Formula; Symmetry; Case; measured; Functional; Remark; Result
TaNbO₅; Pm; +2% uniaxial strain along [001]; -; DFT (LDA); doubtful; mean electron effective mass 0.64 m_e
1T-RhTe2; P-3m1; -2.4% biaxial strain in the (0001) plane; -; DFT-PBE; -; lowest optical phonon at the zone centre (negative if imaginary) 111.9 cm⁻¹
Mo₄SeTe₇; Pm; -; -; PBE+D3(BJ); -; formation energy -0.30 eV/atom
BeZn3S4; P3m1; -; -; DFT-PBEsol; -; lowest optical phonon at the zone centre (negative if imaginary) 54.81 cm⁻¹
HfSiO₄ (hafnium orthosilicate); F4̄3m; +1% biaxial strain in the (001) plane; unstrained HfSiO4 (amorphous): static permittivity = 11; DFT-PBE; -; static dielectric constant 3.9
BiGa₂N₃; P3m1; -; -; WC; -; computed band gap 0.00 eV
SrWO₄ (strontium tungstate); I4₁/a; at 6 GPa; -; DFT (r2SCAN); doubtful; hole mass (harmonic mean over directions) 2.333 m_e
NbCoSi; P6̄2m; +1.12% shear strain between [0001] and [1-100]; -; PET-OMat-S (machine-learned potential); -; "energy relative to the unstrained cell 0.693 meV/atom; shear stress 1.472 GPa"
Ba₂FeMoSe₆; I4/m; -; -; r²SCAN+rVV10; -; "density of states within about 0.2 eV of the Fermi level 0.794 states/eV per atom; spin polarisation near the Fermi level 2.79 %; largest spin moment on one atom 3.157 μB"
CoNiB; Ima2; +0.8% biaxial strain in the (001) plane; -; DFT-PBEsol; -; "density of states within about 0.2 eV of the Fermi level 1.019 states/eV per atom; spin polarisation near the Fermi level -28.11 %; largest spin moment on one atom 0.287 μB; energy relative to the unstrained cell 1.461 meV/atom; mean in-plane stress, positive in tension 3.410 GPa"
RuMn₃Se₈; R3̄; -; -; DFT-PBE; -; net magnetic moment 0.26 μB/atom
1T-titanium diselenide; -; at 6 GPa; -; r²SCAN+D3(BJ); -; "density of states within about 0.2 eV of the Fermi level 0.258 states/eV per atom; mean Fermi velocity 4.137 10⁵ m/s"
Na2H2NI; Pm; -; -; DFT-PBE; -; mean distance from the N site to its first shell of neighbours 1.034 Å
Ba2BiNbO6; Amm2; -; -; SevenNet-0 (machine-learned potential); -; lowest optical phonon at the zone centre (negative if imaginary) 45.02 cm⁻¹
SnHfO₂S; P4/mmm; at 2 GPa; -; DFT-PBE; -; mean electron effective mass 0.14 m_e
phenacite-type germanium(IV) nitride; -; -1% biaxial strain in the (0001) plane; -; BLYP; -; computed smallest direct gap 1.904 eV
GeSi₃O₈; P2/m; -; -; DFT-PBEsol; -; mean electron effective mass 0.46 m_e
CdSnS₂; P4/nmm; -; -; MACE-MPA-0 (machine-learned potential); doubtful: it includes the strain energy of another functional's geometry; formation energy -0.28 eV/atom
Pb2SnSe2Te; Immm; -; -; DFT-PBE; -; formation energy -0.46 eV/atom
CrN (chromium mononitride); I4/mmm; -; -; DFT-PBEsol; -; net magnetic moment 0.00 μB/atom
FeNiH4; Cmmm; -; -; DFT-PBE; -; "density 4.979 g/cm³; mean distance to the nearest neighbour 1.663 Å; lattice constant a 5.529 Å; lattice constant b 5.570 Å; lattice constant c 2.568 Å; mean distance from the H site to its 3 nearest neighbours 1.683 Å"
WMoSe₄; P6̄m2; -; Mo0.5W0.5Se2 (monolayer, P63/mmc): optical gap = 1.65 eV (monolayer, 12 K, photoluminescence); GW (G0W0 from PBE); doubtful; computed band gap 1.63 eV
NbSSe; P-6m2; P-6m2 order with 30% unlike pairs; -; PBE+D3(BJ); -; volume 19.8 Å³/atom
GaAlN₂; P3m1; -; -; SevenNet-l3i5+D3(BJ) (machine-learned potential); -; volume 10.9 Å³/atom
GeSi₂N₄; Pm; -1% biaxial strain in the (100) plane; -; GFN1-xTB (tight binding); -; computed smallest direct gap 4.110 eV
wurtzite gallium antimonide; P6₃mc; -1.2% uniaxial strain along [11-20]; unstrained GaSb (F-43m): density = 5.6137 g/cm³ (single crystal, 298 K); DFT-PBEsol; -; "lattice constant a 4.308 Å; lattice constant c 7.113 Å; density 5.609 g/cm³; mean distance to the nearest neighbour 2.634 Å; shortest distance from Sb to its first shell of neighbours 2.634 Å; longest distance from Sb to its first shell of neighbours 2.653 Å"
Y₄BiAsO₄; C2/m; -; -; MS2; -; volume 19.0 Å³/atom
MoFe₂Al; Fm3̄m; on the lattice of CrFe2Al; -; DFT-PBE; -; net magnetic moment 0.17 μB/atom
InGa2AlO6; R3; -0.75% uniaxial strain along [1-100]; -; DFT (LDA); -; mean electron effective mass 0.27 m_e
Pt₆InAl; P4/mmm; at 1.5 GPa; -; DFT (r2SCAN); -; density of states within about 0.2 eV of the Fermi level 0.681 states/eV per atom
hexagonal sodium antimonide; -; -; volume = 29.48 Å³/atom (diffraction); CHGNet 0.3.0 (machine-learned potential); -; volume 30.4 Å³/atom
Ga₂AlN₃; P3m1; +3% biaxial strain in the (0001) plane; Ga2AlN3 (alloy, P63mc): band gap = 4.09 eV (film, photoluminescence peak); DFT (r2SCAN); -; computed smallest direct gap 2.494 eV